crystal	symmetry	case	method	remark	result	observed
tantalum tungsten molybdenum sulfide (TaWMo$_2$S$_8$)	Imm2	+3.6% biaxial strain in the (010) plane, other dimensions held	r²SCAN+D3(BJ)	-	mean density of states in a window of roughly ±0.4 eV centred on E$_F$ 0.192 states/eV per atom; total energy per atom referenced to zero strain 40.37 meV atom⁻¹; ⟨σ$_∥$⟩ (tension positive) 9.184 GPa	-
KNaGeAs2	Ima2	-	r²SCAN+D3(BJ)	-	theoretical band gap 0.94 eV	-
TiNiSi	F-43m	-	r2SCAN meta-GGA	-	theoretical band gap 0.89 eV	-
sinoite (Si$_2$N$_2$O)	-	-2% uniaxial strain along [100]	DFT-LDA	-	lattice constant a 8.709 angstrom; b lattice parameter 5.527 angstrom; c 4.856 angstrom; calculated density 2.847 g/cc; avg. NN distance r$_{NN}$ 1.657 angstrom; shortest Si–X distance (X in the first shell) 1.618 angstrom	Si2N2O (Cmc21): a = 8.891, b = 5.478, c = 4.83 Å (diffraction, on the paper's own axes); unstrained Si2N2O (Cmc21): density 2.8 g/cm³ (theoretical (fully dense) density)
L12 NbRu$_3$	Pm$\bar{3}$m	-0.8% biaxial strain in the (001) plane	r2SCAN meta-GGA	-	cell volume per atom 14.4 Å³/atom	-
hexagonal Li$_3$Sb	P6$_3$/mmc	-	DFT (PBE)	-	elastic stiffness coefficient c$_{33}$ 73.53 GPa; elastic stiffness coefficient c$_{44}$ 15.88 GPa; Poisson's ratio (Voigt–Reuss–Hill average) 0.174; polycrystalline longitudinal elastic wave velocity v$_l$ 4.511 km/s; polycrystalline transverse sound velocity 2.834 km/s; Debye temperature from elastic wave velocities 343.6 K	-
thorium iridium silicide (ThIr$_2$Si$_2$)	P4/nmm	+3% biaxial strain in the (001) plane	r2SCAN meta-GGA	without LO-TO splitting	top zone-centre optical mode 426 cm-1	-
lithium silver indium germanide (Li$_4$AgInGe$_2$)	R$\bar{3}$m	-	LDA (VWN)	-	mean density of states in a window of roughly ±0.2 eV centred on E$_F$ 0.320 states/eV per atom	-
potassium sodium titanium oxide (KNaTiO$_3$)	C2/c	+3% uniaxial strain along [010]	DFT (PBEsol)	-	maximum distance from Na to its first-shell neighbors 2.374 angstrom; average transverse strain -0.654 %	-
Al$_4$Te$_2$SeS	-	free-standing 2D crystal	DFT-LDA	doubtful	E$_{vac}$ − E$_{CBM}$ 4.05 eV	-
Hf2ZrTiO8	Pm	-	r²SCAN0	-	theoretical band gap 5.73 eV	-
Hf2W2C3	R-3m	-	r2SCAN meta-GGA	doubtful: it includes the strain energy of another functional's geometry	ΔH$_f$ -0.28 eV per atom	-